CdAs2 (space group I4122); r²SCAN+rVV10; highest hole effective mass in any crystal direction: 0.63 m_e; separation ΔE between the top valence band and the next lower band at the hole band edge: 0.50 eV; closest approach in energy of the next band to the lowest conduction band in the vicinity of the CBM: 1.91 eV; minimum VB1–VB2 splitting over states near the VBM: 0.41 eV; absolute CBM offset between spin channels: 0.00 eV; splitting between the spin-up and spin-down valence band maxima: 0.00 eV [measured: hole mass 0.346 m_e (in the basal plane, cyclotron resonance)]
CaYIr4 (space group F-43m, cubic); DFT-PBEsol; ωln: 10.5 meV; London penetration depth λL in the clean limit: 86 nm; clean-limit coherence length: 14 nm; superconducting gap anisotropy on the Fermi surface: 27 %; twice the first moment of the Eliashberg function α²F(ω): 170 meV²
Hf4Zr4N (space group P-3m1, trigonal); PBEsol, Reuss's bound at 300 K; Reuss-averaged bulk modulus at 300 K (PBEsol): 117 GPa
ThSnS (space group P4/nmm, tetragonal); phonons alone in r²SCAN, at 300 K; r2SCAN electron mean free path at 300 K: 15.1 nm
ZrCu2P2 (space group P-3m1, trigonal); DFT-r2SCAN; formation energy: -0.78 eV atom⁻¹
ThSeS (space group P42/mmc); DFT-HSE06; computed minimum direct energy gap: 2.85 eV; mass per unit volume: 7.19 g/cm^3; energy relative to competing phases: 98 meV per atom
La4C3Br2 (space group C2/m, monoclinic); DFT-r2SCAN; formation energy: -1.04 eV atom⁻¹
NbTeSe (space group P3m1, trigonal); vdW-DF3-opt2; atomic volume: 23.8 A^3/atom
Zr(CN2)2 (space group C2/m); DFT-r2SCAN; electronic dielectric constant: 5.10
ScAg2 (space group I4/mmm, tetragonal); DFT-PBEsol; resistivity of a square wire of width 8 nm at 300 K: 22.6 micro-ohm cm
PuBr3-type NdBr3; r²SCAN+rVV10; mean free path above which phonons carry half of the heat at 300 K (Boltzmann transport, r²SCAN): 12.4 nm; r2SCAN-BTE orientationally averaged lattice thermal conductivity at 300 K in the isotopically pure limit: 2.07 W/mK; τ_4ph⁻¹/τ_tot⁻¹ for heat-carrying modes (r2SCAN-BTE, T = 300 K): 7 %; highest directional κL at 300 K (r2SCAN+vdW): 3.1 W/mK
Cs3LuF6 (space group Fm-3m, cubic); DFT-r2SCAN; atomic volume: 23.9 A^3/atom
RbTh2PdAs3 (space group P-6m2); r²SCAN+rVV10; mass per unit volume: 7.42 g/cm^3; E_coh: 5.08 eV atom⁻¹
Zr5Al4 (space group P63/mcm); DFT-r2SCAN; mass per unit volume: 5.24 g/cm^3; energy relative to competing phases: 64 meV per atom; E_coh: 5.21 eV atom⁻¹; density of states at the Fermi energy: 0.68 per eV per atom
ScZrRe (space group I4mm, tetragonal); r²SCAN+rVV10; magnetic moment: 0.00 Bohr magnetons per atom
BaBiSb2 (space group P4/mmm, tetragonal); r²SCAN+rVV10; magnetic moment: 0.00 Bohr magnetons per atom